DFT results

Q: What does r²SCANh give for an Ag dopant on a Sc site in thortveitite-type scandium pyrogermanate (12.5% Ag)?
A: The calculated widest DOS gap near the Fermi level EF is 3.774 eV and the calculated E_gap (HOMO-LUMO) is 1.574 eV.

Q: What does DD-RSH-CAM give for Ba substituting for Sr in double perovskite Sr2AlTaO6 (Fm-3m) (1 in 8)?
A: The calculated widest DOS gap near the Fermi level EF is 6.683 eV and the calculated E_gap (HOMO-LUMO) is 6.683 eV.

Task: estimate the hybrid DFT (HSE06) result for a Cl dopant on a Ge site in B20 RuGe (P2₁3) (6.25% Cl) (remark: doubtful: a hybrid seldom loses a moment, so this one has probably kept a false state from its start).
Answer: calculated widest DOS gap near the Fermi level EF 0.372 eV, calculated E_gap (HOMO-LUMO) 0.000 eV, M_tot per cell 0.000 μ_B and largest on-site spin moment 0.000 μ_B
Experiment gives undoped RuGe (B20 cubic, P213) a band gap of 0.15 eV (ceramic, electrical resistivity).

Q: What does PBE0-1/3 give for a neutral C vacancy (site 3 of 3) in GaSi3C3N (Pm) (32-atom cell) (remark: doubtful)?
A: The calculated widest DOS gap near the Fermi level EF is 2.679 eV.

Task: estimate the r²SCANh result for a neutral P-on-In antisite defect in In₂Al₂PAs₃ (P4̄m2) (32-atom cell) (remark: doubtful).
Answer: calculated widest DOS gap near the Fermi level EF 0.519 eV

Q: What does sX-LDA give for Ga substituting for In (next to 1 In and 3 Te) in In2TeSe (P-6m2) (1 in 16)?
A: The calculated widest DOS gap near the Fermi level EF is 0.407 eV and the calculated E_gap (HOMO-LUMO) is 0.407 eV.

Task: estimate the DFT (r2SCAN) result for Ta2RuNiSi2 (R3m).
Answer: calculated widest DOS gap near the Fermi level EF 0.896 eV and calculated E_gap (HOMO-LUMO) 0.896 eV

Task: estimate the DFT (PBEsol) result for Si substituting for Ge in CaAu2GeS2Se2 (C2) (1 in 4).
Answer: calculated widest DOS gap near the Fermi level EF 0.919 eV and calculated E_gap (HOMO-LUMO) 0.919 eV

Q: What does GW (G0W0 from r²SCAN) give for Bi₂InSe₄I (C2/m)?
A: The calculated widest DOS gap near the Fermi level EF is 1.837 eV and the calculated E_gap (HOMO-LUMO) is 1.837 eV.

Task: estimate the PBEsol0 result for Zr₃S₄Se₂ (P3̄m1).
Answer: calculated widest DOS gap near the Fermi level EF 1.879 eV and calculated E_gap (HOMO-LUMO) 1.879 eV

Q: What does DFT (r2SCAN) give for a S dopant on an O site (site 3 of 4) in γ-yttrium pyrosilicate (7.14% S)?
A: The calculated widest DOS gap near the Fermi level EF is 5.043 eV and the calculated E_gap (HOMO-LUMO) is 5.043 eV.

Q: What does HSE06+D3(BJ) give for a Cl dopant on a Se site (site 1 of 4) in In₃Ga₃S₂Se₄ (P3m1) (1 in 12) (remark: doubtful)?
A: The calculated widest DOS gap near the Fermi level EF is 1.153 eV, the M_tot per cell is 0.500 μ_B and the largest on-site spin moment is 0.019 μ_B.

Q: What does hybrid DFT (HSE06) give for a Sb dopant on a Ca site in cubic calcium metasilicate perovskite (Pm3̄m) (1 in 8) (remark: doubtful: the cell's symmetry or starting geometry may have kept it from a lower structure)?
A: The calculated widest DOS gap near the Fermi level EF is 4.840 eV and the calculated E_gap (HOMO-LUMO) is 0.475 eV.

Q: What does hybrid DFT (HSE06) give for LiRhSe2 (P-3m1)?
A: The calculated widest DOS gap near the Fermi level EF is 1.393 eV and the calculated E_gap (HOMO-LUMO) is 1.393 eV.

Task: estimate the hybrid DFT (HSE06) result for a S dopant on an O site in FrNbOBr₄ (C2) (1 in 5) (remark: doubtful: the cell isn't fully relaxed).
Answer: calculated widest DOS gap near the Fermi level EF 2.869 eV and calculated E_gap (HOMO-LUMO) 2.869 eV

Q: What does DFT (PBEsol) give for an Au dopant on a Zn site (site 2 of 5) in MgZn₅Te₆ (P3m1) (1 in 15) (remark: doubtful)?
A: The calculated widest DOS gap near the Fermi level EF is 0.897 eV.

Task: estimate the DD-r²SCANH result for a Ga dopant on an Al site in tetracalcium trialuminate (I4̄3m) (1 in 12).
Answer: calculated widest DOS gap near the Fermi level EF 7.598 eV and calculated E_gap (HOMO-LUMO) 7.598 eV

Q: What does r²SCAN+D4 give for CaIn2O4 (Cmcm)?
A: The calculated widest DOS gap near the Fermi level EF is 2.398 eV and the calculated E_gap (HOMO-LUMO) is 2.398 eV.
Measurements on CaIn2O4 (orthorhombic, Pnma) find a band gap of 3.88 eV (powder, diffuse reflectance).

Task: estimate the r²SCAN+D3(BJ) result for an Al dopant on a W site in 2H-tungsten diselenide (P6₃/mmc) (1 in 8).
Answer: calculated widest DOS gap near the Fermi level EF 0.748 eV and calculated E_gap (HOMO-LUMO) 0.000 eV
In experiments on WSe2 (P63/mmc), the band gap is 1.2 eV (n-type).

Task: estimate the hybrid DFT (HSE06) result for a Si dopant on a P site (site 2 of 2) in Al₇P₂As₃Sb₂ (R3m) (1 in 8).
Answer: calculated widest DOS gap near the Fermi level EF 0.926 eV and calculated E_gap (HOMO-LUMO) 0.000 eV

Task: estimate the DFT (r2SCAN) result for a Sn dopant on an In site (site 5 of 5) in In₅Ga₂P₄As₃ (Cm) (1 in 10).
Answer: calculated widest DOS gap near the Fermi level EF 0.530 eV and calculated E_gap (HOMO-LUMO) 0.000 eV

Task: estimate the r²SCAN+D3(BJ) result for a Te dopant on an I site in PtBr₂I₂ (Cmmm) (1 in 10).
Answer: calculated widest DOS gap near the Fermi level EF 0.458 eV and calculated E_gap (HOMO-LUMO) 0.458 eV

Task: estimate the HSEsol result for a Cu dopant on a Hg site (next to 1 Cl and 1 P) in Hg₂PCl₂ (C2/m) (1 in 12) (remark: doubtful).
Answer: calculated widest DOS gap near the Fermi level EF 1.470 eV

Task: estimate the AM05 result for monoclinic AlNbO4 (C2/m).
Answer: calculated widest DOS gap near the Fermi level EF 3.601 eV and calculated E_gap (HOMO-LUMO) 3.601 eV

Task: estimate the DFT (PBEsol) result for Cl substituting for N (site 2 of 2) in IrN2 (P21/c) (1 in 32).
Answer: calculated widest DOS gap near the Fermi level EF 0.227 eV and calculated E_gap (HOMO-LUMO) 0.000 eV

Q: What does HSEsol give for LiZnCl3 (C2/m)?
A: The calculated widest DOS gap near the Fermi level EF is 5.782 eV and the calculated E_gap (HOMO-LUMO) is 5.782 eV.

Task: estimate the DFT (PBEsol) result for a Cl dopant on a S site (site 2 of 4) in Hg₃Zn₄S₇ (I4̄m2) (1 in 14).
Answer: calculated widest DOS gap near the Fermi level EF 0.479 eV and calculated E_gap (HOMO-LUMO) 0.000 eV

Task: estimate the r²SCANh result for an Al dopant on a Ge site in La₂NiGeO₆ (C2/m) (1 in 4) (remark: not the ground state).
Answer: calculated widest DOS gap near the Fermi level EF 2.865 eV, calculated E_gap (HOMO-LUMO) 0.000 eV, M_tot per cell 7 μ_B and largest on-site spin moment 1.657 μ_B

Task: estimate the hybrid DFT (HSE06) result for an isolated sheet of ScInS₃.
Answer: calculated widest DOS gap near the Fermi level EF 3.015 eV and calculated E_gap (HOMO-LUMO) 3.015 eV

Q: What does HISS give for a neutral Cl interstitial in RbCrCl₃ (P1̄) (30-atom cell) (remark: not the ground state; doubtful)?
A: The calculated widest DOS gap near the Fermi level EF is 2.808 eV and the calculated E_gap (HOMO-LUMO) is 2.808 eV.

Task: estimate the hybrid DFT (HSE06) result for a Nb dopant on a U site in alpha-UH₂O₄ (1 in 8).
Answer: calculated widest DOS gap near the Fermi level EF 2.749 eV, calculated E_gap (HOMO-LUMO) 0.956 eV, M_tot per cell 1 μ_B and largest on-site spin moment 0.462 μ_B

Q: What does hybrid DFT (HSE06) give for a neutral Pt vacancy in beta-PtO2 (Pnnm) (24-atom cell) (remark: doubtful)?
A: The calculated widest DOS gap near the Fermi level EF is 0.346 eV and the calculated E_gap (HOMO-LUMO) is 0.346 eV.
Experiment gives PtO2 (P-3m1) a band gap of 1.8 eV (nanostructure, quoted from Jin et al.).